vacancy-ordered double perovskite Cs2SnCl6 by r²SCAN => calculated energy gap 3.20 eV; vs lab value: optical gap 4.66 eV (diffuse reflectance)